Calculated properties

## Pt2Ag3 (P42/m)
SevenNet-0 (machine-learned potential) results
second-order elastic constant C44: 42.59 GPa
Poisson's ratio (Hill): 0.405
polycrystalline longitudinal sound velocity: 3.396 km/s
speed of sound (shear waves, polycrystal): 1.358 km/s
Debye temperature from elastic constants: 178.0 K

## Cs2N3Br (P4/mbm, tetragonal)
HSE results
calculated largest energy gap near the Fermi level: 5.162 eV
calculated energy of the lowest unoccupied state relative to the highest occupied state: 5.162 eV

## TaSn2 (101) (I4/mcm, tetragonal), d_slab = 6.5 Å
HSE results
remark: doubtful: the cells may differ in a second way, such as a distortion that only some of them made, so their differences needn't come from the stated change
WF: 4.15 eV

## SrPbZnReO6 (I-4)
GGA-PBEsol results
formation energy from the elements: -1.81 eV atom⁻¹

## SnPt3Se8 (P2/m), neutral Se-on-Pt antisite (site 3 of 3), 24-atom cell
r2SCAN+D3(BJ) results
calculated energy of the lowest unoccupied state relative to the highest occupied state: 0.152 eV

## M-YTaO4 (C2/c)
HSE results
formation energy from the elements: -3.44 eV atom⁻¹
measured: formation enthalpy = -2067 kJ/mol (powder, 298 K, oxide melt solution calorimetry)

## Mn2As (110) (F-43m, cubic), d_slab = 3.9 Å
PBEsol+DMFT results
calculated electronic band gap: 0.00 eV

## Cu3Si (0001) (P6_3/mmc, hexagonal), d_slab = 4.1 Å
HSE results
WF: 4.64 eV

## Cd3Se2Te (Imm2), (010) surface, 19.8 Å film
r²SCAN results
specific surface energy: 0.37 J m⁻²

## Ca2Zn3Al (10-10) (P6_3/mmc, hexagonal), d_slab = 14.5 Å
PET-OMat-S (machine-learned potential) results
specific surface energy: 0.59 J m⁻²

## Hf3RuCu2 (110) (P4/mmm, tetragonal), d_slab = 9.1 Å
GGA-PBEsol results
specific surface energy: 1.90 J m⁻²

## YNiIn (10-10) (P-62m, hexagonal), d_slab = 19.1 Å
WC results
density of states within about 0.2 eV of the Fermi energy: 0.834 states/eV per atom

## SnSe2 (R-3m), sheet, 2 layers
rVV10 results
calculated electronic band gap: 0.34 eV
measured: bulk SnSe2 (CdI2 type, P-3m1): band gap = 0.97 eV (single crystal, 300 K, indirect, forbidden transitions, optical absorption edge)

## MgCd2Zn2Se5 (R3m, rhombohedral)
HSE03 results
calculated direct band gap: 1.665 eV
hole eff. mass (directional harmonic avg.): 0.395 m₀

## alpha-Cs2CdI4 (P2_1/m, monoclinic), neutral I vacancy (3-fold site), cell size N_atoms = 28
HSE results
calculated largest energy gap near the Fermi level: 1.763 eV
calculated energy of the lowest unoccupied state relative to the highest occupied state: 1.286 eV
total magnetic moment per cell: 1 μ_B
largest on-site spin moment: 0.230 μ_B

## BaCo2Si2 (I4/mmm, tetragonal)
r²SCAN results
density of states within about 0.4 eV of the Fermi energy: 0.414 states/eV per atom